Crystal, Symmetry, System, Functional, Remark, Result, experiment
MnP-type NiSi, Pnma, -, LDA, -, D(E) averaged from about 0.2 eV below to about 0.2 eV above E_F 0.257 states/eV per atom, -
AgAu4, C2/m, [010] axis strained uniaxially by +1%, PET-OMAD-S (machine-learned potential), -, strain-induced change in total energy 0.424 meV atom⁻¹; longitudinal stress in uniaxial tension (+) or compression (−) 0.752 GPa, -
CSi3, P3m1, [0001] axis strained uniaxially by +1.2%, GFN1-xTB (tight binding), -, D(E) averaged from about 0.2 eV below to about 0.2 eV above E_F 0.061 states/eV per atom; strain-induced change in total energy 1.836 meV atom⁻¹; longitudinal stress in uniaxial tension (+) or compression (−) 2.931 GPa, -
MnLi6Cl8, Fm-3m, -, PBE, -, formation enthalpy -1.70 eV per atom, -
rock-salt CsBr, Fm-3m, -, GW (G₀W₀@LDA), -, theoretical bandgap 6.66 eV, CsBr (Pm-3m): band gap = 7.3 eV
ReMo2TaS8, Pmm2, under biaxial strain of +1% in the (010) plane, LDA, -, theoretical bandgap 0.46 eV, -
LiCo3Fe3Ge4, R3m, +1% biaxial strain in the (11-20) plane, PET-OMat-S (machine-learned potential), -, strain-induced change in total energy 2.114 meV atom⁻¹; mean biaxial stress (tension positive) 2.625 GPa, -
OsCaO3, I4/mcm, [110] axis strained uniaxially by +1.5%, PBE, -, volume per atom 12.1 Å^3/atom, -
Ga7Te10, R32, "+2% (0001) biaxial strain, out-of-plane dimension fixed", PBE, -, average distance from each atom to its closest neighbor 2.641 Å; shortest Te–X distance (X in the first shell) 2.586 Å; distance from Te to its farthest first-shell neighbor 2.736 Å, -
HfTiO4, I-4m2, -, HSE06, -, theoretical E_g^dir 3.908 eV, -
GeSi3C4, P3m1, -1.5% uniaxial strain along [0001], PBEsol, -, CBM effective mass 0.35 m₀, -
IrPt2NiSi4, Pm, -, PBE, -, theoretical bandgap 0.00 eV, -
Ta2LiNaO4, P-3m1, under biaxial strain of +1.6% in the (0001) plane, PBEsol, -, volume per atom 10.4 Å^3/atom, -
HgGaSe2Br, P2/m, on the lattice of CdGaSe2Br, PBEsol, -, average distance from each atom to its closest neighbor 2.601 Å; ⟨d⟩ from the Hg site to its 6 NNs 2.810 Å, -
Ge3Si, P3m1, "+1.5% biaxial strain in the (0001) plane, other dimensions held", r2SCAN, -, average distance from each atom to its closest neighbor 2.433 Å; shortest Si–X distance (X in the first shell) 2.400 Å; distance from Si to its farthest first-shell neighbor 2.444 Å, -
Ge5Si, P3m1, "+2% biaxial strain in the (0001) plane, other dimensions held", RPBE, -, theoretical bandgap 0.00 eV, -
ReWTe4, P-6m2, at the lattice parameters of TiReTe4, SCAN, -, D(E) averaged from about 0.2 eV below to about 0.2 eV above E_F 0.358 states/eV per atom, -
Ga8Pb3, Immm, -, rev-vdW-DF2, -, D(E) averaged from about 0.4 eV below to about 0.4 eV above E_F 0.394 states/eV per atom, -
wurtzite CdSe, P63mc, "uniaxially strained by +3% along [0001], zero transverse strain", Stillinger-Weber (force field), -, strain-induced change in total energy 7.640 meV atom⁻¹; longitudinal stress in uniaxial tension (+) or compression (−) 2.905 GPa, -
Li2GeO3, Cmc21, -2.4% biaxial strain in the (001) plane, HSE06@PBE, -, theoretical E_g^dir 5.675 eV, unstrained Li2GeO3 (Cmc21): optical gap = 6.0 eV
Cd4HgTe5, I-4, +1% biaxial strain in the (001) plane, PBEsol, -, theoretical E_g^dir 0.279 eV, "unstrained Cd4HgTe5 (alloy, F-43m): band gap = 1.05 eV (300 K, optical transmission)"
ZrSe2, P42/nmc, -, r2SCAN+D3(BJ), -, volume per atom 23.7 Å^3/atom, -
AgLiGeO3, Pmm2, [001] axis strained uniaxially by -0.5%, HSE06@PBE, -, theoretical bandgap 1.91 eV, -
rock-salt CsCl, Fm-3m, at 1 GPa, HSE06@PBE, -, theoretical bandgap 6.30 eV, CsCl (Pm-3m) at ambient pressure: band gap = 8.0 eV
Mo3WS3Te5, Pm, -, HSE06@PBE, -, theoretical bandgap 1.17 eV, -
Al3LuO6, R3, [1-100] axis strained uniaxially by -1.6%, HSEsol, -, theoretical E_g^dir 6.757 eV, -
AlGa2InSe6, Cm, -, PBE, -, average distance from the Se site to the atoms in its nearest-neighbour shell 2.561 Å, -
Ni3GeSi2, Pm, [001] axis strained uniaxially by +2%, LDA, -, volume per atom 11.5 Å^3/atom, -
cubic TlI, Pm-3m, -, PW91, doubtful, directionally averaged hole effective mass (harmonic mean) 0.510 m₀, -
CoPdOSe, R3m, [0001] axis strained uniaxially by -0.75%, PBEsol, -, a-axis length 3.113 Å; lattice parameter c 19.62 Å; ρ 7.873 g cm⁻³; average distance from each atom to its closest neighbor 2.046 Å; shortest Co–X distance (X in the first shell) 2.014 Å; distance from Co to its farthest first-shell neighbor 2.234 Å, -
ordered CdS0.5Te0.5, P3m1, under biaxial strain of +3% in the (0001) plane, PBEsol, -, wavenumber of the lowest-lying optical phonon at the Brillouin zone centre (negative if imaginary) 31.86 cm⁻¹, -
GeBi2Te4, -, "2D slab, biaxially strained in plane by +3%", PBEsol, doubtful: the gap is so narrow that the bands may be crossed or inverted, theoretical E_g^dir 0.387 eV, -